DFT results

Crystal  Space group  Case  Functional  Cell volume per atom [Å³/atom]  expt.
Ta2IrAl3  P6_3/mmc  at 4 GPa  r2SCAN-L  15.0  -
Zr2B3  Cmcm  +2% uniaxial strain along [001]  hybrid DFT (HSE06)  11.6  -
Ti2MnIn  P4/mmm  at 2 GPa  DFT (PBEsol)  15.4  -
ScNi3Si2  P6/mmm  -  DFT (r2SCAN)  12.9  -
AgInSeS  R3m  -  r2SCAN+D4  20.9  -
BaSr3O4  Pm-3m  -  SevenNet-0 (machine-learned potential)  18.9  -
Y3Au  Cmcm  -  DFT (PBEsol)  27.0  -
CaSi4O4  I4_1/amd  -  DFT (r2SCAN)  21.1  -
GaBNAs  Pmm2  -  DFT (r2SCAN)  13.6  -
LaTiO3  Imma  -  MACE-MPA-0 (machine-learned potential)  12.5  LaTiO3 (Pm-3m): volume 12.05 Å³/atom (diffraction)
Cu2SnTe3  Imm2  +1.5% biaxial strain in the (010) plane  DFT (PBEsol)  28.5  -
ZnGaNO  Pca2_1  -1.5% uniaxial strain along [100]  DFT (PBEsol)  11.5  -
K4Mg4As2BiSb  I4mm  -  r2SCAN+SOC  29.7  -
TaW2Al5  P4/mmm  -  DFT (r2SCAN)  15.4  -
NbAg2  P6/mmm  -  DFT (LDA)  16.3  -
GaNbO4  P1  P1 order with 65% unlike pairs  DFT (r2SCAN)  12.7  GaNbO4 (C2): volume 12.59 Å³/atom (diffraction)